Within r2SCAN+rVV10, KGaAl₂SnP₄ [#186] is found to have a shear modulus of 39 GPa and a Young's modulus of 96 GPa.

Within r2SCAN+rVV10, MnAlSi [#129] is found to have a shear modulus of 160 GPa and a Young's modulus of 375 GPa.

MgCo₂O₄ (magnesium cobaltite) [#227] was studied in r2SCAN+U, where its shear modulus equals 86 GPa and its Young's modulus equals 228 GPa.

Within r2SCAN, CsLaSiO₄ [#19] is found to have a shear modulus of 21 GPa and a Young's modulus of 51 GPa.

Within r2SCAN, Hg₁₁ZnS₁₂ [#1] is found to have a shear modulus of 11 GPa and a Young's modulus of 27 GPa.

La₆Ni₆P₁₇ [#217] was studied in r2SCAN, where its shear modulus equals 64 GPa and its Young's modulus equals 160 GPa.

WSb₂O₈ [#7] was studied in r2SCAN+rVV10, where its shear modulus equals 82 GPa and its Young's modulus equals 200 GPa.

Ba2PtTe [Fm-3m] was studied in r2SCAN+rVV10, where its shear modulus equals 14 GPa and its Young's modulus equals 38 GPa.

Within r2SCAN, ZnGa₂GeN₄ [#36] is found to have a shear modulus of 108 GPa and a Young's modulus of 273 GPa.

CoGa₂ [#225] was studied in r2SCAN, where its shear modulus equals 44 GPa and its Young's modulus equals 119 GPa.

Within r2SCAN+rVV10, SbSe2 [P-3m1] is found to have a shear modulus of 13 GPa and a Young's modulus of 34 GPa.

Ti5Si3 [P63/mcm] was studied in r2SCAN, where its shear modulus equals 103 GPa and its Young's modulus equals 250 GPa. Experiment gives it a shear modulus of 96 GPa (single crystal, Hill average of elastic constants measured by resonance) and a Young's modulus of 234 GPa (single crystal, Hill average of elastic constants measured by resonance).

Li₄Al₂Ti₅Nb₄O₂₅ [#36] was studied in r2SCAN, where its shear modulus equals 67 GPa and its Young's modulus equals 174 GPa.

AgCuO₂ [#10] was studied in r2SCAN+U, where its shear modulus equals 18 GPa and its Young's modulus equals 51 GPa.

Within r2SCAN, YHS [#187] is found to have a shear modulus of 74 GPa and a Young's modulus of 177 GPa.

Y2Ti3O9 [Pnma] was studied in r2SCAN, where its shear modulus equals 101 GPa and its Young's modulus equals 256 GPa.